Computed values

Within DFT-PBE, ZrTaN2 (space group P-3m1, No. 164) is found to have a density of states within about 0.2 eV of the Fermi level of 0.401 states/eV per atom and a mean Fermi velocity of 4.974 10⁵ m/s.

TaCu (space group R-3m, No. 166) (under biaxial strain of +0.75% in the (0001) plane) was studied in WC, where its density of states within about 0.2 eV of the Fermi level equals 0.763 states/eV per atom and its mean Fermi velocity equals 5.295 10⁵ m/s.

Within DFT-PBE, IrV3O6 (space group R3m, No. 160) ((0001)-plane biaxial strain: +3%, cell clamped out of plane) is found to have a density of states within about 0.2 eV of the Fermi level of 0.597 states/eV per atom, an energy relative to the unstrained cell of 29.98 meV/atom and a mean in-plane stress, positive in tension of 7.323 GPa.

Within LDA (VWN)+SOC, NbMoN2 (space group Pmm2, No. 25) is found to have a density of states within about 0.2 eV of the Fermi level of 0.387 states/eV per atom.

Within DFT (LDA), HfMoN2 (space group P-6m2, No. 187) is found to have a density of states within about 0.2 eV of the Fermi level of 0.608 states/eV per atom and a mean Fermi velocity of 2.952 10⁵ m/s.

Ag (space group Fm-3m) (at 3 GPa) was studied in DFT (LDA), where its density of states within about 0.2 eV of the Fermi level equals 0.259 states/eV per atom, its mean Fermi velocity equals 14.29 10⁵ m/s, its Drude plasma energy (mean over directions) equals 9.315 eV and its resistivity times mean free path, ρλ (mean over directions) equals 8.207 10⁻¹⁶ Ω m². Measurements on Ag (Fm-3m) at ambient pressure find a plasma energy of 9.01 eV (Drude fit by eye to infrared optical constants).

Within DFT-PBEsol, Mn2Pd3Ag3 (space group I4mm, No. 107) (+1.5% axial strain in the [001] direction) is found to have a density of states within about 0.2 eV of the Fermi level of 0.348 states/eV per atom, a spin polarisation near the Fermi level of -7.29 % and a largest spin moment on one atom of 3.982 μB.

Within DFT-PBE, Sr2WO4 (space group I4/mmm, No. 139) is found to have a density of states within about 0.2 eV of the Fermi level of 0.323 states/eV per atom.

Within MS2, PbAl2 (space group Immm, No. 71) is found to have a density of states within about 0.2 eV of the Fermi level of 0.474 states/eV per atom and a mean Fermi velocity of 12.38 10⁵ m/s.

Within DFT-PBE, PtAuNi2Si2 (space group P3m1, No. 156) (under biaxial strain of -0.5% in the (0001) plane) is found to have a density of states within about 0.2 eV of the Fermi level of 0.365 states/eV per atom.

Within DFT-PBE, WRu3 (space group P63/mmc, No. 194) is found to have a density of states within about 0.2 eV of the Fermi level of 1.027 states/eV per atom.

A sheet of PdTa2S3Se3 (+4.8% uniaxial strain in its plane, at right angles to a shortest lattice vector) was studied in DFT-PBEsol, where its density of states within about 0.2 eV of the Fermi level equals 0.121 states/eV per atom.